Benchmark for NaCuZrS3 (Cmcm)

Band gap: calculated: DFT (LDA) 0.52 eV; mTASK 1.23 eV; DFT (r2SCAN) 0.79 eV; MS2 0.76 eV; DFT-PBE 0.58 eV; DD-RSH-CAM with spin-orbit coupling 1.74 eV; DFT-PBEsol 0.49 eV; hybrid DFT (HSE06) 1.40 eV; r2SCAN+rVV10 0.76 eV; N12 0.70 eV; DD-PBE0 1.20 eV; WC 0.54 eV | lab: 1.4 eV (powder, diffuse reflectance)